Simulation summary

r2SCAN+SOC gives the neutral P<sub>Pd</sub> defect in trigonal ZrPd<sub>2</sub>P<sub>2</sub> [P-3m1] (30-atom cell, from the pure elements) a defect formation energy of 2.02 eV.
DFT (PBEsol) predicts that Cd substituting for In in In4Ga3AlSe8 [P-42m] (1 in 8) has a substitution energy of 0.58 eV.
DFT-LDA gives a thin film exposing the (0001) face of MoRu<sub>2</sub> (about 13 Å thick, with Fe for the outermost Ru) a work function of 4.74 eV.
r2SCAN meta-GGA gives a neutral W-on-Mo antisite (next to 6 Se) in WMo3Se7Te [Pm] (24-atom cell) a computed widest gap near the Fermi level of 0.977 eV and a computed gap between filled and empty levels of 0.977 eV.
DFT (PBEsol) gives tetragonal ordered Zr<sub>0.5</sub>Ti<sub>1.5</sub>Mn [P4/mmm] a bulk modulus of 144 GPa.
HSE12 predicts that a sheet of BiAs3S6 [P21/m] (2 layers) has an ionization potential of 5.68 eV.
Stillinger-Weber (force field) predicts that a (010) slab of monoclinic ordered Cd<sub>0.8</sub>Zn<sub>0.2</sub>Se<sub>0.2</sub>Te<sub>0.8</sub> [Cm] (8.9 Å film) has a surface energy of 0.63 J/m².
DFT-LDA predicts that tetragonal SrAg<sub>2</sub>Te<sub>2</sub> [I4/mmm] has a mean electron mass of 0.19 electron masses.
SevenNet-0+D3(BJ) (machine-learned potential) gives a (10-10) slab of trigonal Cd<sub>6</sub>SSe<sub>5</sub> [P31m] (6.4 Å film) a surface energy of 0.44 J/m².
r2SCAN meta-GGA gives Pd substituting for Cu in TiCoCu [P4/nmm] (1 in 8) (remark: doubtful: it includes the strain energy of another functional's geometry) a substitution energy of -1.16 eV.
HSE06 hybrid DFT gives the Cl<sub>F</sub> defect (site 1 of 3) in triclinic Cs<sub>3</sub>YF<sub>6</sub> [P-1] (1 in 18) a computed widest gap near the Fermi level of 7.088 eV and a computed gap between filled and empty levels of 7.088 eV.
r2SCAN+D3(BJ)-ATM gives a nanosheet of monoclinic AsS<sub>2</sub> [C2] (1 layer) a mean electron mass of 1.15 electron masses.
RS-DDH predicts that the Cd<sub>Nb</sub> defect in trigonal LiNbO<sub>3</sub> (1 in 8) has a computed widest gap near the Fermi level of 2.537 eV, a computed gap between filled and empty levels of 2.537 eV, a net spin moment of the cell of 3 μB and a largest spin moment on one atom of 0.802 μB. In the lab, undoped LiNbO3 (R3c) shows an optical gap of 3.83 eV (optical absorption).
DFT (PBEsol) predicts that a (100) slab of tetragonal MoAlSb [I4mm] (3.4 Å film) has a computed band gap of 0.00 eV.
HSE06 hybrid DFT gives the neutral V<sub>Ga</sub> defect in monoclinic ordered AgGaS<sub>0.5</sub>Te<sub>1.5</sub> [C2] (32-atom cell, from the pure elements) (remark: doubtful: it includes the strain energy of another functional's geometry) a defect formation energy of 3.82 eV.
r2SCAN+SOC gives the neutral V<sub>Pt</sub> defect (site 3 of 4) in tetragonal Ti<sub>2</sub>Pt<sub>9</sub>In [P4/mmm] (24-atom cell, from the pure elements) a defect formation energy of 2.13 eV.
HSE06 hybrid DFT gives a neutral Se vacancy in Ag2HgSe2 [C2/m] (35-atom cell) a computed widest gap near the Fermi level of 1.688 eV and a computed gap between filled and empty levels of 1.688 eV.
v2-sregTM predicts that trigonal Ru<sub>2</sub>Ni<sub>5</sub>Ge<sub>2</sub>Si<sub>2</sub> [P3m1] has a density of states within about 0.4 eV of the Fermi level of 0.582 states/eV per atom.
DFT-LDA predicts that the neutral Si<sub>Ni</sub> defect in monoclinic TiNiSi<sub>4</sub> [C2/m] (36-atom cell, from the pure elements) (remark: doubtful: it includes the strain energy of another functional's geometry) has a defect formation energy of 3.02 eV.
DFT (PBEsol) gives a (100) slab of tetragonal CaRhCoP<sub>2</sub> [I-4m2] (7.8 Å film) a net moment of 0.00 μB per atom.
r2SCAN-L gives Hf4C2SbAs [P-6m2] a computed band gap of 0.00 eV.
r2SCAN meta-GGA gives cubic MgIr<sub>2</sub>In [Fm-3m] a density of states within about 0.4 eV of the Fermi level of 0.320 states/eV per atom.
DFT (PBEsol) predicts that monoclinic Y<sub>2</sub>ScWHf<sub>3</sub>N<sub>8</sub> [C2/m] has a volume of 12.5 Å³ per atom.
r2SCAN meta-GGA gives the neutral V<sub>Li</sub> defect (6-fold site) in rhombohedral Li<sub>4</sub>SrBi<sub>2</sub> [R-3m] (49-atom cell) a mean outward shift of the defect site's first shell of neighbours of -0.119 Å and a largest shift of a host atom of 0.254 Å.
HSE06 hybrid DFT gives a (100) slab of tetragonal Ta<sub>2</sub>NbO<sub>6</sub> [P4<sub>2</sub>/mnm] (9.9 Å film) a computed smallest direct gap of 0.951 eV.
HSE06 hybrid DFT predicts that tetragonal Ru<sub>2</sub>Ni<sub>2</sub>Cu [I4/mmm] (remark: doubtful: it includes the strain energy of another functional's geometry) has an energy of formation of 0.21 eV per atom.
r2SCAN meta-GGA gives the Zn<sub>Si</sub> defect (site 3 of 3) in orthorhombic Ca<sub>2</sub>RhPt<sub>3</sub>Si<sub>4</sub> [C222] (1 in 12) a density of states within about 0.4 eV of the Fermi level of 0.364 states/eV per atom.
DFT (PBEsol) predicts that a (11-20) slab of rhombohedral LaAuCu<sub>2</sub> [R3m] (4.3 Å film) has a surface energy of 1.21 J/m².
r2SCAN meta-GGA gives the neutral V<sub>N</sub> defect (next to 1 Al and 3 Sc) in monoclinic ordered Sc<sub>0.25</sub>Ga<sub>0.375</sub>Al<sub>0.375</sub>N [Pm] (32-atom cell) (remark: doubtful: two programs disagree under PBEsol) a net spin moment of the cell of 0.999 μB.
MACE-MPA-0 (machine-learned potential) predicts that Pt substituting for Ir (6-fold site) in La3Ir7Pd2 [C2/m] (1 in 21) has a substitution energy of -0.52 eV.
MS-PBEl gives rhombohedral Hf<sub>3</sub>ZrCN<sub>2</sub> [R3m] a density of states within about 0.4 eV of the Fermi level of 0.469 states/eV per atom.
r2SCAN+rVV10 predicts that the Ga<sub>Al</sub> defect (site 5 of 5) in tetragonal CoNiCu<sub>3</sub>Al<sub>5</sub> [P4mm] (1 in 20) (remark: doubtful: it includes the strain energy of another functional's geometry) has a substitution energy of 0.55 eV.